DFT results

Cr3C2 (Cmcm, No. 63), +2.4% [010] uniaxial strain by MACE-MPA-0 (machine-learned potential) → volume 8.8 Å3/atom [observed: unstrained Cr3C2 (Pnma): volume 8.98 Å³/atom (diffraction)]
IrPtRh4Ni2Al8 (Imm2, No. 44) by r²SCAN → volume 13.1 Å3/atom
Mg4Pt2GaGe (P-6m2) by r²SCAN → volume 17.6 Å3/atom
TlCoF3 (P4/mmm, No. 123) by optB86b-vdW → volume 14.0 Å3/atom
Fr3RbAu4 (Pmmm, No. 47) by HSE → volume 42.1 Å3/atom
C12H4I4O2S4 (P-1, No. 2), -1% (100) biaxial strain by r²SCAN+rVV10 → volume 16.4 Å3/atom [observed: unstrained C12H4I4O2S4 (P-1): volume 17.76 Å³/atom (300 K, diffraction)]
Hf2TaGe6 (C222) by GGA-PBEsol → volume 16.7 Å3/atom
MnGe4 (Fmmm) by r²SCAN → volume 17.8 Å3/atom
LuOF (R-3m, No. 166) by HISS → volume 12.4 Å3/atom
Au6Cu2Zn (Fmmm, No. 69) by HSE (remark: doubtful: it relaxed to a cell whose proportions differ from the given one's by over 8%) → volume 16.0 Å3/atom
Ag2CuIn (P3m1, No. 156), under 4 GPa by WC → volume 16.6 Å3/atom
C10H6Cl2N2S2 (P-1, No. 2), under 2 GPa by PET-OMAD-S+D3(BJ) (machine-learned potential) → volume 10.6 Å3/atom [observed: C10H6Cl2N2S2 (P-1) at ambient pressure: volume 12.72 Å³/atom (153 K, diffraction)]
YS2 (P21/c, No. 14) by r²SCAN → volume 20.2 Å3/atom
Ba2Ca2Au4BiSb3 (Cm, No. 8) by GGA-PBEsol → volume 27.2 Å3/atom
NaAgGa2Se4 (I-42m, No. 121) by GGA-PBEsol → volume 25.4 Å3/atom
Ca2Ni2O5 (P4/mmm, No. 123) by HSE → volume 10.9 Å3/atom